Comparing methods with experiment: lattice constant a

Ba2MgMoO6 (Fm-3m)
- calculated, DFT-PBEsol: 8.067 Å
- calculated, DFT-HSE06: 8.075 Å
- calculated, DFT-r2SCAN: 8.095 Å
- experiment: 8.084 Å

La3Cr2N6 (I4/mmm)
- calculated, DFT-PBEsol: 3.805 Å
- experiment: 3.853 Å

CaCu3Ti4O12 (Im-3)
- calculated, DFT-PBE: 7.46 Å
- calculated, DFT-PBEsol: 7.371 Å
- experiment: 7.396 Å (cubic ordered perovskite, 300 K, synchrotron powder XRD)
- experiment: 7.391 Å (ceramic)
- experiment: 7.39 Å (polycrystal, X-ray diffraction)
- experiment: 7.404 Å (diffraction)

MgCr2O4 (I41/amd)
- calculated, DFT-PBEsol: 5.927 Å
- calculated, DFT-PBE: 5.977 Å
- calculated, PBE+U: 6.005 Å
- calculated, DFT-r2SCAN: 5.925 Å
- experiment: 5.896 Å (10 K, high-resolution neutron powder diffraction)
- experiment: 5.892 Å (diffraction)
- experiment: 5.894 Å (5.7 K, synchrotron X-ray powder diffraction)

β-AlH3
- calculated, DFT-PBEsol: 9.013 Å
- calculated, DFT-PBE: 9.065 Å
- experiment: 9.004 Å (powder neutron and synchrotron X-ray diffraction)

SnBi4Te7 (P-3m1)
- calculated, rev-vdW-DF2: 4.438 Å
- experiment: 4.39 Å (trigonal)
- experiment: 4.392 Å (trigonal)

Na3WO4Cl (P4/nmm)
- calculated, DFT-r2SCAN: 7.466 Å
- calculated, DFT-HSE06: 7.523 Å
- calculated, vdW-DF3-opt2: 7.482 Å
- calculated, DFT-PBE: 7.603 Å
- calculated, HSE06+D3: 7.386 Å
- calculated, DFT (LDA): 7.328 Å
- calculated, r2SCANh: 7.452 Å
- calculated, PBE0: 7.52 Å
- experiment: 7.518 Å (293 K, diffraction)

α-quartz GeO2
- calculated, DFT-PBEsol: 4.987 Å
- calculated, rev-vdW-DF2: 4.977 Å
- calculated, PBE0: 5.064 Å
- calculated, optB86b-vdW: 4.953 Å
- calculated, rVV10: 4.984 Å
- calculated, DFT-r2SCAN: 4.988 Å
- calculated, DFT-HSE06: 5.065 Å
- calculated, DFT (LDA): 4.889 Å
- experiment: 4.985 Å (trigonal)
- experiment: 4.987 Å (alpha-quartz type, 300 K, diffraction)
- experiment: 4.972 Å (trigonal, C8 type)
- experiment: 4.97 Å (low-quartz structure, hexagonal)

L21 TaNi2Ga
- calculated, DFT-PBEsol: 5.905 Å
- calculated, DFT-r2SCAN: 5.922 Å
- experiment: 5.933 Å (Cu2MnAl type)

ThAgPO (P4/nmm)
- calculated, DFT-r2SCAN: 3.973 Å
- experiment: 3.966 Å
- experiment: 3.961 Å

Fe3Sn2 (R-3m)
- calculated, DFT-PBEsol: 5.248 Å
- experiment: 5.34 Å

VSb2 (I4/mcm)
- calculated, DFT-PBEsol: 6.515 Å
- calculated, DFT-r2SCAN: 6.567 Å
- experiment: 6.555 Å (CuAl2 type)

cubic SrMoO3 (Pm-3m)
- calculated, DFT-PBE: 3.996 Å
- calculated, DFT-PBEsol: 3.949 Å
- calculated, DFT-r2SCAN: 3.972 Å
- experiment: 3.975 Å (cubic perovskite, ceramic, 300 K, powder X-ray diffraction)
- experiment: 3.975 Å (perovskite)
- experiment: 3.976 Å (cubic perovskite, X-ray powder diffraction)

hexagonal MnCoGe (P63/mmc)
- calculated, DFT-PBE: 4.08 Å
- calculated, DFT-r2SCAN: 4.068 Å
- experiment: 4.067 Å (neutron diffraction)
- experiment: 4.087 Å (hexagonal Ni2In-type, X-ray diffraction)

ThCr2Si2-type TbFe2Ge2 (I4/mmm)
- calculated, DFT-PBEsol: 3.958 Å
- experiment: 3.976 Å (ThCr2Si2 type, powder, X-ray diffraction)
- experiment: 3.968 Å (CeAl2Ga2 type)

zinc-blende CuCl (F-43m)
- calculated, rev-vdW-DF2: 5.379 Å
- calculated, DFT-PBEsol: 5.295 Å
- calculated, r2SCAN-L: 5.372 Å
- calculated, revPBE+D3: 5.318 Å
- calculated, DFT-r2SCAN: 5.358 Å
- calculated, r2SCAN+D3: 5.321 Å
- calculated, DFT-PBE: 5.426 Å
- calculated, PBE+D3(BJ): 5.355 Å
- experiment: 5.406 Å (γ, cubic, 298 K)
- experiment: 5.41 Å (zincblende (B3), 298 K)
- experiment: 5.416 Å (nantokite)